Computed values

Sb15SeSi8Sr12 (space group P1) | r2SCAN | unit-cell parameter a 9.709 Å | unit cell dimension b 10.28 Å | cell length c 13.31 Å
ordered Sn0.5Ge0.5Te (space group Cm) | r2SCAN | unit-cell parameter a 7.882 Å | unit cell dimension b 4.335 Å | cell length c 7.524 Å | crystallographic density Dx 6.092 g cm⁻³ | nearest-neighbor distance averaged over all atoms 2.880 Å | β (conventional cell) 108.7 °
LaRu2Si2 (space group I4/mmm), Sb substituting for Si, 1 in 10 | r2SCAN | unit-cell parameter a 4.254 Å | cell length c 10.10 Å | mean distance between the dopant and its 4 nearest neighbours 2.567 Å | relative change in volume per atom 2.359 %
2H-Ge | PBEsol | unit-cell parameter a 4.007 Å | cell length c 6.600 Å | crystallographic density Dx 5.257 g cm⁻³ | nearest-neighbor distance averaged over all atoms 2.457 Å | closest contact distance among atoms other than hydrogen 2.457 Å; vs experiment: Ge (P63/mmc): a = 3.986, c = 6.577 Å (nanostructure, synchrotron X-ray diffraction); Ge (diamond, Fd-3m): density 5.327 g/cm³ (298 K)
zinc sulfide ZnS (space group R3m), bromine incorporated on the sulfur sublattice, (111)-oriented, in-plane biaxial strain of -1%, 1 of 16 sites doped | PBEsol | unit-cell parameter a 3.748 Å | cell length c 9.528 Å | mean distance between the dopant and its 4 nearest neighbours 2.613 Å | relative change in volume per atom 2.038 %
ordered Sn0.375Si0.125Ge0.5 (space group P3m1), manganese incorporated on the silicon sublattice, sublattice concentration 1/4 | PBE | unit-cell parameter a 4.292 Å | cell length c 14.08 Å | mean distance between the dopant and its 4 nearest neighbours 2.587 Å | relative change in volume per atom 0.483 %
zinc telluride ZnTe (space group P6422) | PBEsol | unit-cell parameter a 4.266 Å | cell length c 9.575 Å | crystallographic density Dx 6.371 g cm⁻³ | nearest-neighbor distance averaged over all atoms 2.664 Å | minimum nearest-neighbour distance 2.664 Å; vs experiment: ZnTe (F-43m): density 5.64 g/cm³ (300 K)
titanium molybdenum selenide TiMoSe4 (space group P-6m2) | PBE+D3(BJ) | unit-cell parameter a 3.357 Å | cell length c 12.47 Å